{"formula": "O4 Os1", "sg": "#121", "case": "at 6 GPa", "measured": "O4 Os1 (C2) at ambient pressure: volume = 16.43 Å³/atom (diffraction)", "xc": "optB88-vdW", "V/N [Å³/atom]": 12.6}
{"formula": "Mg1 Zn1", "sg": "#166", "xc": "r2SCAN+D3(BJ)-ATM", "V/N [Å³/atom]": 18.1}
{"formula": "BaSrAs2", "sg": "P-6m2", "xc": "DFT (PBEsol)", "single-crystal elastic constant C44 [GPa]": 25.12, "Voigt-Reuss-Hill Poisson ratio ν_VRH": 0.266, "speed of sound (longitudinal, polycrystalline) [km/s]": 3.783, "polycrystalline shear wave velocity [km/s]": 2.135, "θ_D from elastic constants [K]": 221.3}
{"formula": "SrCaGe2Se4", "sg": "P2/m", "case": "-2.4% biaxial strain in the (001) plane", "xc": "PET-OMat-S (machine-learned potential)", "V/N [Å³/atom]": 25.4}
{"formula": "Ag1 Au1 F8 Na2", "sg": "#69", "xc": "DFT (PBEsol)", "formation energy [eV atom⁻¹]": -1.71}
{"formula": "Be4 Mg1 S1 Se4", "sg": "#119", "xc": "DFT (PBEsol)", "remark": "doubtful", "directionally averaged hole effective mass (harmonic mean) [m_0]": 0.523}
{"formula": "ZnInGaHfN4", "sg": "Pm", "xc": "HISS+SOC", "theoretical electronic band gap [eV]": 2.33}
{"formula": "Al1 In3 P3 Sb1", "sg": "#6", "case": "-2.4% uniaxial strain along [100]", "xc": "PBE0", "theoretical direct gap E_g,dir [eV]": 1.652}